Simulation summary

crystal; space group; case; theory; theoretical minimum direct band gap [eV]; experiment
MgPbO2; P4/nmm; +1.6% uniaxial strain along [001]; PBE+D3; 1.834; -
zirconium titanium oxide (ZrTiO4); #13; +2% biaxial strain in the (010) plane, other dimensions held; HSE06 hybrid DFT; 4.383; unstrained ZrTiO4 (alloy, Pbcn): band gap = 3.65 eV (diffuse reflectance at room temperature)
Al3BAs4; P-43m; -; PBEsol+D3; 1.232; -
cesium yttrium titanium oxide (CsYTi2O6); #123; -; DFT (PBE); 1.731; -
diamond (C); -; -3% uniaxial strain along [001]; vdW-DF-cx; 5.062; unstrained C (diamond, Fd-3m): smallest direct gap = 7.4 eV (300 K)
SiO2; #182; -1.2% biaxial strain in the (10-10) plane; GLLB-SC; 9.914; unstrained SiO2 (P42/mnm): optical gap = 8.75 eV (single crystal, 290 K, optical absorption threshold)
W2S3Se; #164; -; PBE+D3(BJ); 1.688; -
NaNbCl6; -; sheet, -1.5% biaxial strain in its plane; HSE06@PBE; 3.980; -